Computed values

Q: What does r²SCAN+rVV10 give for Al3As6In4LiTe2 (P-4m2)?
A: The ΔHf is -0.53 eV per atom.

Task: estimate the r2SCAN result for a neutral Co monovacancy in Co3Ni4 (I4/mmm).
Answer: change in net magnetic moment per vacancy -1.64 μ_B

Q: What does r2SCAN give for C5Ir2Ti6 (R-3m)?
A: The net magnetic moment μ is 0.00 μB per atom.

Q: What does r2SCAN give for AsCa2MoO12PTh (I4_1md)?
A: The D_calc is 4.73 g/cm3, the formation energy ΔEcp relative to the most competing phases is 20 meV/atom and the atomisation energy per atom is 5.91 eV per atom.

Q: What does r2SCAN give for Ac3GeS2 (C2/c)?
A: The volume per atom is 30.9 Å³/atom.

Task: estimate the r²SCAN+rVV10 result for the (01-18) facet of Ga2GeSe2 (P3m1) (remark: may be polar).
Answer: surface energy σ 0.71 J m⁻²

Q: What does r²SCAN+rVV10 give for Ag2Se4SiSr (I222)?
A: The ΔHf is -0.86 eV per atom.

Task: estimate the r2SCAN result for ZnMoN2 (R3m).
Answer: net magnetic moment μ 0.00 μB per atom

Task: estimate the r2SCAN result for B6Ga (R-3m).
Answer: shear modulus of elasticity 83 GPa and Young's modulus 211 GPa

Task: estimate the HSE06 result for Bi4Ti3O12 (bismuth titanate) (I4/mmm).
Answer: theoretical bandgap energy 2.78 eV
When Bi4Ti3O12 (phase not stated) is measured, the band gap is 3.1 eV.

Task: estimate the r2SCAN result for OPb3Zr5 (P6_3/mcm).
Answer: theoretical bandgap energy 0.00 eV

Task: estimate the PBEsol result for Nb2S4SnTl (P-3m1).
Answer: D_calc 6.57 g/cm3, formation energy ΔEcp relative to the most competing phases 42 meV/atom and total density of states (TDOS) at EF 0.33 per eV per atom

Q: What does r2SCAN give for LaNi7Pt24 (Pm-3m)?
A: The volume per atom is 15.0 Å³/atom.

Q: What does r2SCAN give for Fe2Co3Al (P-3m1)?
A: The shear modulus of elasticity is 122 GPa and the Young's modulus is 305 GPa.

Task: estimate the r2SCAN result for 9R-barium ruthenate (R-3m).
Answer: volume per atom 13.8 Å³/atom
In experiments on BaRuO3 (R-3m), the volume is 13.78 Å³/atom (diffraction).

Task: estimate the r2SCAN result for Fe3LaPt2 (P6/mmm).
Answer: ΔHf -0.41 eV per atom